Simulation summary

At the PBEsol level, Si2N2O (Cmc21) shows a formation enthalpy of -1.79 eV/atom. In the lab, it shows a formation enthalpy of -887.5 kJ/mol (sinoite, 298.15 K).

At the MEAM (force field) level, TiAl (P4/nmm) (-1.5% uniaxial strain along [100], other dimensions held) shows a lowest optical-branch frequency at the BZ center (negative for an imaginary mode) of 94.00 1/cm.

At the PBEsol level, B2 nickel monoaluminide (Pm-3m, no. 221) (uniaxially strained by +2.4% along [001]) shows a density of 6.032 g/cc, a mean nearest-neighbor separation of 2.484 Å, a minimum first-shell coordination distance d<sub>min</sub> of Al of 2.484 Å, a longest Al–neighbour distance in the first coordination sphere of 2.484 Å and a mean transverse normal strain of -0.871 %. Experiment gives unstrained NiAl (CsCl type (B2), Pm-3m) a density of 5.91 g/cm³ (theoretical density).

At the SCAN level, W<sub>2</sub>Mo (P-3m1, no. 164) shows a density of states N(E) averaged over approximately E<sub>F</sub> ± 0.2 eV of 0.447 states/eV per atom and an average electron speed at the Fermi level of 8.538 10⁵ m/s.

According to LDA, a two-dimensional structure of BiSb<sub>3</sub>Se<sub>6</sub> (remark: doubtful: the cells may differ in a second way, such as a distortion that only some of them made, so their differences needn't come from the stated change) has an ionization potential (IP) of 5.12 eV.

At the PBEsol level, WNbCSi (R3m) shows an atomic volume of 13.4 A^3/atom.

According to PBE, Pb<sub>3</sub>Se<sub>2</sub>Te (C2/c, no. 15) ((100) plane strained biaxially by -2.4%) has an E(ε) − E(0) of 7.512 meV per atom and an average in-plane stress (σ<sub>xx</sub> + σ<sub>yy</sub>)/2 (tensile > 0) of -1.597 GPa.

At the PBEsol level, fluorite cadmium fluoride (Fm-3m, no. 225) (lattice parameters set to CaF<sub>2</sub> values) shows a mean nearest-neighbor separation of 2.350 Å and an average distance from the Cd site to its 8 nearest neighbors of 2.350 Å.

According to PBE, IrAl<sub>5</sub> (R-3c, no. 167) ((0001) plane strained biaxially by -0.8%) has a density of states N(E) averaged over approximately E<sub>F</sub> ± 0.4 eV of 0.396 states/eV per atom.

At the r2SCAN+rVV10 level, GeSiAs<sub>2</sub>Cl<sub>2</sub> (Pmm2, no. 25) (remark: doubtful) shows a density of states N(E) averaged over approximately E<sub>F</sub> ± 0.2 eV of 0.354 states/eV per atom.

According to revPBE, a two-dimensional structure of BiSbI<sub>6</sub> (uniaxial ε = +2% along the shortest lattice translation) has an E(ε) − E(0) of 0.804 meV per atom and a uniaxial stress as force per unit width (positive for tension) of 0.191 N/m.

According to PBEsol, B1 lanthanum phosphide ((001) plane strained biaxially by -1.5%) has an atomic volume of 26.1 A^3/atom. In experiments on unstrained LaP (Fm-3m), the volume is 27.34 Å³/atom (diffraction).

According to PBE, HfNbZrTiO<sub>8</sub> (I-4, no. 82) ((001) plane strained biaxially by +2.4%) has an out-of-plane strain normal to (001) of -1.538 %.

At the r2SCAN level, yttrium orthoaluminate (YAlO<sub>3</sub>) (R-3c, no. 167) ((0001) plane strained biaxially by +0.75%) shows an atomic volume of 10.2 A^3/atom. Experimentally, unstrained YAlO3 (P63/mmc) has a volume of 12.34 Å³/atom (diffraction).

According to r2SCAN, zinc-blende Si<sub>0.5</sub>Ge<sub>0.5</sub> (F-43m, no. 216) (at a pressure of 4 GPa) (remark: without LO-TO splitting) has an ω<sub>max</sub>(Γ) of 433 1/cm. Measurements on Si0.5Ge0.5 (diamond-type random alloy, Fd-3m) find a highest zone-centre phonon of 490 cm⁻¹ (film, 300 K, Raman scattering).

According to LDA, Ga<sub>3</sub>AlN<sub>2</sub>AsP (Cm, no. 8) ((010) plane strained biaxially by -1.5%) has a longest N–neighbour distance in the first coordination sphere of 2.041 Å and an out-of-plane strain normal to (010) of 1.073 %.